DFT results

Calculations on YBa₃ in Cmmm with MS1 yield a DOS near EF (about ±0.2 eV) of 1.272 states/eV per atom and a mean carrier speed at the Fermi energy of 2.400 10⁵ m/s.

Calculations on scheelite-type SrMoO4 in I41/a with PET-OMat-S (machine-learned potential) yield an atomic volume of 15.2 Å³ per atom. In the lab, SrMoO4 (I41/a) shows a volume of 14.59 Å³/atom (diffraction).

Calculations on TlK₂AsCl₆ in R3 with DFT-PBEsol yield a static dielectric constant ε0 of 22.6.

Calculations on ScInZn2Rh2O8 in C2/m with DFT-HSE06 yield an average distance from Sc to its 6 nearest neighbors of 2.100 angstrom and an average distance from In to its 6 nearest neighbors of 2.144 angstrom.